Within SCAN, Y3Sc2InN6 (space group Pmm2, No. 25) is found to have a cell volume per atom of 13 Å3/atom.

Within rVV10, Sn3GeS4Se4 (space group P222, No. 16) is found to have a cell volume per atom of 30 Å3/atom.

Li2NbO3 (space group C2/m, No. 12) was studied in r²SCAN, where its cell volume per atom equals 10 Å3/atom.

As measured, Bi2O3 (P21/c) has a volume of 16.51 Å³/atom (diffraction). Within GGA-PBEsol, alpha-Bi2O3 is found to have a cell volume per atom of 16 Å3/atom.